Formula & Space group & System & Theory & Remark & Result & measured \\
\hline
ilmenite-type MgGeO3 & R-3 & (10-11) surface, 16.4 Å film & r2SCAN & - & calculated band gap 3.24 eV & bulk MgGeO3 (Pbca): optical gap = 5.68 eV (polycrystal, 295 K, diffuse reflectance) \\
Al3IrHf2 & R-3m & neutral iridium monovacancy, 24-atom host supercell & optB88-vdW & - & density of states within about 0.4 eV of the Fermi level 0.713 states/eV per atom & - \\
AgAuK2O4 & Amm2 & (010) facet, slab thickness = 10.7 Å & HSEsol & - & ionization energy 4.99 eV & - \\
Al8HfSc3 & Cm & neutral hafnium antisite on the scandium site (next to 12 Al and 4 Sc), 36-atom host supercell & MS-PBEl & - & density of states within about 0.4 eV of the Fermi level 0.432 states/eV per atom & - \\
InY3Zn2Ge2N8 & C2 & - & HSE06 & - & calculated band gap 2.21 eV & - \\
PtTi6Te2 & P-62m & neutral titanium monovacancy (11-fold site), 27-atom host supercell & PBEsol & - & density of states within about 0.4 eV of the Fermi level 0.913 states/eV per atom & - \\
Ga3AgPtPd3La2 & Cm & - & PBEsol & - & density 9.569 g/cm³; mean distance to the nearest neighbour 2.657 Å; β of the conventional cell 109.7 °; mean distance from Pd to its 4 nearest neighbours 2.579 Å; mean distance from Pt to its 4 nearest neighbours 2.582 Å & - \\
IrB3 & P63/mmc & - & r2SCAN & - & lattice constant a 2.928 Å; lattice constant c 9.192 Å & - \\
brownmillerite-type C2A & - & rhodium replacing aluminum (4-fold site), 1 in every 8 substituted & LDA & - & net spin moment of the cell 2 μB; largest spin moment on one atom 1.186 μB & - \\
Co4RhIr3 & R3m & (11-20) facet, slab thickness = 5.3 Å & PBEsol & - & work function 4.86 eV & - \\
L12 TiCo3 & Pm-3m & (311) surface, 5.3 Å film & PBEsol & - & density of states within about 0.2 eV of the Fermi level 1.298 states/eV per atom; spin polarisation near the Fermi level -59.81 %; largest spin moment on one atom 1.481 μB & - \\
Rh6MnCr & P-6m2 & neutral chromium antisite on the rhodium site (site 2 of 2), 24-atom host supercell & r2SCAN & - & density of states within about 0.4 eV of the Fermi level 1.157 states/eV per atom; spin polarisation near the Fermi level 39.65 %; net spin moment of the cell 16.79 μB; largest spin moment on one atom 3.856 μB & - \\
Ti6O & P-31c & selenium replacing oxygen, 1 in every 6 substituted & PBEsol & - & density of states within about 0.4 eV of the Fermi level 0.869 states/eV per atom & - \\
Al2ScLa & P4/mmm & (110) facet, slab thickness = 7.5 Å & r2SCAN+SOC & - & density of states within about 0.2 eV of the Fermi level 1.000 states/eV per atom & - \\
RuMnSe2 & P-4m2 & ultrathin sheet, 2-layer stack & r2SCAN+D3(BJ) & doubtful & calculated band gap 0.00 eV & - \\
MgTaN2 & I41/amd & (101) surface, 3.8 Å film & HSE06 & - & calculated band gap 0.88 eV & - \\
SnCu2MgTe4 & P-42m & iodine replacing tellurium, 1 in every 16 substituted & HISS & doubtful: the average over energy may be far from the value at the Fermi level itself, and can even change the other way & density of states within about 0.4 eV of the Fermi level 0.085 states/eV per atom & - \\
BiCuAgO4 & Imma & - & LDA & - & density of states within about 0.4 eV of the Fermi level 0.468 states/eV per atom; largest spin moment on one atom 0.000 μB & - \\
ZnCd2SeTe2 & Cmc2_1 & (010) facet, slab thickness = 7.6 Å & sX-LDA & - & calculated smallest direct gap 2.001 eV & - \\
WTa4Se10 & - & ultrathin sheet & vdW-DF2 & - & work function 5.68 eV & - \\
W2MoV8Hf & P3m1 & - & r2SCAN & - & density 9.958 g/cm³; mean distance to the nearest neighbour 2.604 Å; lattice constant a 5.007 Å; lattice constant c 8.062 Å; mean distance from W to its 16 nearest neighbours 2.950 Å; mean distance from Mo to its 16 nearest neighbours 2.937 Å & - \\
AlIr2Mn2Ti2Ge & P-4m2 & neutral iridium antisite on the germanium site, 32-atom host supercell & r2SCAN & - & density of states within about 0.4 eV of the Fermi level 0.479 states/eV per atom; spin polarisation near the Fermi level 0.70 %; net spin moment of the cell 7.676 μB; largest spin moment on one atom 2.671 μB & - \\
BeCN2 & I-42d & (110) facet, slab thickness = 8.1 Å & r2SCAN & - & surface energy 0.32 J/m² & - \\
MgMoN2 & P63/mmc & Cr substituting for Mg, 1 in 8 & MACE-MPA-0+D3(BJ) (machine-learned potential) & - & substitution energy 1.79 eV & - \\